First-principles data

Q: What does GGA-PBE give for In4SiGe3O14 (R-3m) (-3% [1-100] uniaxial strain) (remark: doubtful)?
A: The direction-averaged hole mass mh (harmonic mean) is 2.471 m_0.

Task: estimate the r²SCAN result for Al4HfTiO10 (Amm2) ((001) plane strained biaxially by -2.4%).
Answer: largest O–ligand distance in the first coordination shell 2.191 Å

Q: What does SevenNet-l3i5+D3(BJ) (machine-learned potential) give for SnPt2S6 (P-31m) ((0001) plane strained biaxially by -1%)?
A: The V/N is 19.6 Å³ per atom.

Q: What does r²SCAN give for TiWO5 (I4mm) (same cell size and shape as HfWO5)?
A: The theoretical minimum direct energy gap is 0.926 eV.

Q: What does LDA give for rock salt MgS?
A: The theoretical minimum direct energy gap is 3.596 eV.

Experimentally, unstrained Li3PO4 (Pnma) has an optical gap of 8.16 eV (single crystal, 293 K, optical absorption edge at K = 100 cm-1).
Task: estimate the HSE06@PBE result for γ-Li3PO4 ((001) plane strained biaxially by -1%).
Answer: theoretical energy gap 7.83 eV

Q: What does PET-OMat-S (machine-learned potential) give for Cu2In5 (I4/mmm) (at a pressure of 4 GPa) (remark: doubtful: it relaxed to a cell whose proportions differ from the given one's by over 8%)?
A: The V/N is 20.3 Å³ per atom.

Task: estimate the PBE+D3(BJ) result for MoReS2Se2 (P-6m2) (at 6 GPa).
Answer: V/N 16.9 Å³ per atom

Q: What does GGA-PBE give for K2MgFeF6 (C2/m)?
A: The formation energy per atom is -2.73 eV atom⁻¹.

Q: What does rigid-ion Morse (force field) give for Ba3SrSn4O12 (Pmm2) (+2.4% uniaxial strain along [100]) (remark: doubtful)?
A: The energy relative to the unstrained structure is 5.590 meV/atom and the applied uniaxial stress (σ > 0 for tension) is 5.318 GPa.

Task: estimate the MACE-MPA-0 (machine-learned potential) result for TiSiC2 (P6_3mc).
Answer: formation energy per atom -0.07 eV atom⁻¹

Task: estimate the GGA-PBEsol result for delta′-Ti2N (I41/amd) (-0.75% biaxial strain in the (001) plane).
Answer: N(E) within ~0.2 eV of EF 0.401 states/eV per atom, energy relative to the unstrained structure 2.235 meV/atom and avg. in-plane stress (+ = tension) -3.817 GPa